Computed values

Q: What does r2SCAN+D3(BJ) give for SiBr4 (P21/c) (+1.5% uniaxial strain along [001])?
A: The mean atomic volume is 33.7 Å³ per atom.
Experimentally, unstrained SiBr4 (P21/c) has a volume of 33.91 Å³/atom (147 K, diffraction).

Task: estimate the GGA-PBEsol result for GeWO5 (#107).
Answer: mean atomic volume 16.1 Å³ per atom

Task: estimate the PET-MAD-S 1.6 (machine-learned potential) result for TiNbCN (Cm) (+1.5% biaxial strain in the (001) plane).
Answer: mean atomic volume 10.7 Å³ per atom

Q: What does non-SCC DFTB (tight binding) give for orthorhombic tridymite (SiO2) (C2221) (+0.75% uniaxial strain along [100])?
A: The mean atomic volume is 14.1 Å³ per atom.
Experimentally, unstrained SiO2 (C2221) has a volume of 15.08 Å³/atom (diffraction).

Q: What does GGA-PBE give for CrMnB8 (#12)?
A: The mean atomic volume is 7.4 Å³ per atom.

Q: What does DFT-LDA give for Ga4N2PAs (#44)?
A: The mean atomic volume is 19.1 Å³ per atom.

Task: estimate the GGA-PBE result for NbVW2 (#10) (+1.2% uniaxial strain along [010]).
Answer: mean atomic volume 16.0 Å³ per atom

Q: What does PET-OMat-S (machine-learned potential) give for NbW6 (#69) (+1% uniaxial strain along [001])?
A: The mean atomic volume is 16.5 Å³ per atom.

Q: What does GGA-PBEsol give for RhAgCu4 (R-3m)?
A: The mean atomic volume is 15.3 Å³ per atom.

Task: estimate the PET-OMat-S (machine-learned potential) result for Fe2PtNi9 (#123) (-1% uniaxial strain along [100]).
Answer: mean atomic volume 11.4 Å³ per atom

Q: What does PBE+U give for KAlCrO4 (Imm2)?
A: The mean atomic volume is 17.0 Å³ per atom.

Task: estimate the vdW-DF2 result for In2GaP3 (#44).
Answer: mean atomic volume 26.6 Å³ per atom

Task: estimate the rigid-ion Morse (force field) result for Zr2TiGeO8 (#8).
Answer: mean atomic volume 13.4 Å³ per atom

Q: What does GFN1-xTB (tight binding) give for zirconium disulfide (ZrS2) (#225)?
A: The mean atomic volume is 20.4 Å³ per atom.

Task: estimate the GGA-PBE result for Bi2TaSbO8 (Pmmm).
Answer: mean atomic volume 14.6 Å³ per atom

Task: estimate the GGA-PBE result for VCo2Pb (#225).
Answer: mean atomic volume 14.4 Å³ per atom

Task: estimate the GGA-PBEsol result for In4Ga4As3Sb5 (#25).
Answer: mean atomic volume 29.2 Å³ per atom

Task: estimate the DFT-LDA result for In5AlN6 (#115).
Answer: mean atomic volume 14.4 Å³ per atom

Q: What does MS2 give for MgZnSe2 (P4/mmm)?
A: The mean atomic volume is 19.4 Å³ per atom.

Task: estimate the MACE-MPA-0 (machine-learned potential) result for ordered Sn0.2Si0.8 (#160) (+1.5% biaxial strain in the (0001) plane).
Answer: mean atomic volume 23.8 Å³ per atom

Task: estimate the MACE-MPA-0 (machine-learned potential) result for Pb2ZrHfO6 (#99) (+1% biaxial strain in the (001) plane).
Answer: mean atomic volume 15.0 Å³ per atom

Q: What does GGA-PBE give for baddeleyite-type NbNO?
A: The mean atomic volume is 10.8 Å³ per atom.
In experiments on it, the volume is 10.65 Å³/atom (diffraction).

Q: What does rVV10 give for 1T-CrTe2 (P-3m1)?
A: The mean atomic volume is 26.7 Å³ per atom.

Task: estimate the DFT-LDA result for Nb2CSi (#166).
Answer: mean atomic volume 13.8 Å³ per atom

Task: estimate the PET-OMat-S+D3(BJ) (machine-learned potential) result for K5AuO2I2 (#55) (at 2 GPa).
Answer: mean atomic volume 25.7 Å³ per atom
As measured, K5AuO2I2 (Pbam) at ambient pressure has a volume of 27.84 Å³/atom (diffraction).

Task: estimate the r²SCAN result for Pb2SnHf3O9 (#164).
Answer: mean atomic volume 14.1 Å³ per atom

Task: estimate the GGA-PBEsol result for ordered Ge0.125Si0.875 (#38).
Answer: mean atomic volume 20.4 Å³ per atom

Q: What does Stillinger-Weber (force field) give for ordered Cd0.5Zn0.5S (#186) (P3m1 order with 50% unlike pairs)?
A: The mean atomic volume is 22.2 Å³ per atom.

Q: What does GGA-PBE give for dolomite-type CaB2SnO6 (at 16 GPa)?
A: The mean atomic volume is 10.2 Å³ per atom.
Experiment gives CaB2SnO6 (R-3) at ambient pressure a volume of 10.96 Å³/atom (diffraction).

Q: What does DFT-LDA give for thortveitite-type manganese pyrophosphate?
A: The mean atomic volume is 11.1 Å³ per atom.
In experiments on it, the volume is 11.45 Å³/atom (diffraction).

Q: What does r²SCAN give for GaAl3N4 (Pmm2)?
A: The mean atomic volume is 10.7 Å³ per atom.

Task: estimate the GGA-PBE result for PbSiC2 (#156) (-1.5% biaxial strain in the (10-10) plane).
Answer: mean atomic volume 14.0 Å³ per atom